[the RPA on the spins' coupling (on r²SCAN+U's orbitals)] Mn3(PO4)2 [No. 14]: energy of antiparallel relative to parallel spins in the random phase approximation = -9 meV per magnetic atom
[DFT (r2SCAN)] YPd4Au3 [No. 51]: formation energy = -0.50 eV atom⁻¹
[hybrid DFT (HSE06)] Cd2MnTe3 [No. 44]: computed direct band gap = 2.09 eV, computed band-gap energy (incl. SOC) = 1.92 eV
[r²SCAN+rVV10] Cd4ZnSe5 [Cmc21], (510) surface: surface energy = 0.44 J/m²
[an optimally tuned hybrid (PBE-based, with a spin-orbit correction)] PbSb2O6-type SrSb2O6 [No. 162]: offset of the lowest direct gap above the band gap, calculated with the optimally tuned hybrid = 0.21 eV
[r²SCAN+rVV10] half-Heusler TiPtSn: formation energy = -0.93 eV atom⁻¹
[r²SCAN+rVV10] ordered CdSnAs1.5P0.5 [No. 5]: formation energy = -0.18 eV atom⁻¹
[r²SCAN+U] Sr2CoSi2O7 [No. 15]: max. atomic moment = 2.50 μ_B, magnetic polarization J = 0.00 T, energy of the lowest non-ferromagnetic order relative to the ferromagnetic state = -3 meV per magnetic atom [lab value: Sr2CoSi2O7 (P-421m): ordered moment = 2.94 μB (single crystal, for Co, 2.3 K, single-crystal neutron diffraction), saturation moment per atom = 0.2917 μB (single crystal, in a saturating field, 2 K, high-field magnetization up to 32 T)]
[r²SCAN+rVV10] MgGa2SiAs4 [No. 121]: formation energy = -0.41 eV atom⁻¹
[DFT (r2SCAN)] zircon-type HfSiO4: formation energy = -3.45 eV atom⁻¹ [lab value: formation enthalpy = -2050.6 kJ/mol (hafnon (zircon structure), 298 K, drop solution calorimetry)]
[DFT (r2SCAN)] Fe7Al12 [P-1]: max. atomic moment = 2.40 μ_B, magnetic polarization J = 0.00 T, magnitude of the spin polarisation of the Fermi-level density of states = 0.00 %, energy of the lowest non-ferromagnetic order relative to the ferromagnetic state = -7 meV per magnetic atom
[hybrid DFT (HSE06)] Rb2Ba(CO3)2 [No. 166]: computed direct band gap = 5.35 eV
[DFT (r2SCAN)] NiCrO4 [Cmcm]: atomic volume = 11.3 A^3/atom [lab value: volume = 11.51 Å³/atom (diffraction)]
[DFT (r2SCAN)] YS2 [No. 12]: volumetric mass density = 3.69 g cm⁻³, E_hull (compound itself excluded from the hull) = 3 meV atom⁻¹, atomization energy per atom = 5.35 eV atom⁻¹ [lab value: YS2 (phase not stated): density = 4.25 g/cm³]
[DFT (r2SCAN)] LaPd2GeSb [P4/nmm], (112) surface: surface energy = 0.98 J/m²
[DFT (r2SCAN)] MnCoAl2 [No. 139]: shear modulus G = 84 GPa, E = 210 GPa
[DFT (r2SCAN)] Ag2Au2In [C2/c], (010) surface: work function = 4.53 eV
[r²SCAN+rVV10] As2TeSe2 [No. 14]: volumetric mass density = 5.23 g cm⁻³, E_hull (compound itself excluded from the hull) = -2 meV atom⁻¹, atomization energy per atom = 2.90 eV atom⁻¹
[DFT (r2SCAN)] MnIr7 [No. 225]: formation energy = -0.14 eV atom⁻¹
[DFT (r2SCAN)] Fe8Al [No. 139]: volumetric mass density = 7.32 g cm⁻³, E_hull (compound itself excluded from the hull) = 28 meV atom⁻¹, atomization energy per atom = 4.61 eV atom⁻¹, N(E_F) = 0.62 per eV per atom
[DFT (r2SCAN)] BaSe3 [No. 113]: net spin moment = 0.00 μB/atom
[DFT (r2SCAN)] LiScF4 [Pbcn]: net spin moment = 0.00 μB/atom
[DFT (r2SCAN)] Al(SeH)Se [Pca21], (010) surface: surface energy = 0.03 J/m²
[DFT (r2SCAN)] Ba3Ni7B2 [No. 166]: formation energy = -0.03 eV atom⁻¹
[hybrid DFT (HSE06)] Li2AgP [No. 194]: computed band gap = 0.00 eV
[G₀W₀@r²SCAN (with r²SCAN's spin-orbit coupling added)] LiAl2Te3I [No. 8]: computed spin-orbit-corrected G0W0 minimum direct gap = 3.34 eV, computed difference between the direct and fundamental band gaps (G0W0+SOC) = 0.03 eV
[r²SCAN+U+rVV10] MgCo4(TeO3)4Cl2 [No. 15]: volumetric mass density = 5.02 g cm⁻³, E_hull (compound itself excluded from the hull) = 3 meV atom⁻¹
[DFT (r2SCAN)] Ba2Sb2O7 [Imma], (211) surface: surface energy = 1.12 J/m²
[hybrid DFT (HSE06)] Ca2Pd3Si5 [No. 72]: computed band gap = 0.00 eV
[DFT-PBEsol] Zr2PbC MAX phase, (10-10) face: surface energy = 1.63 J/m²
[DFT (r2SCAN)] CsBeScSe3 [No. 63]: net spin moment = 0.00 μB/atom
[DFT (r2SCAN)] Ti6ZnSn [No. 200]: formation energy = -0.20 eV atom⁻¹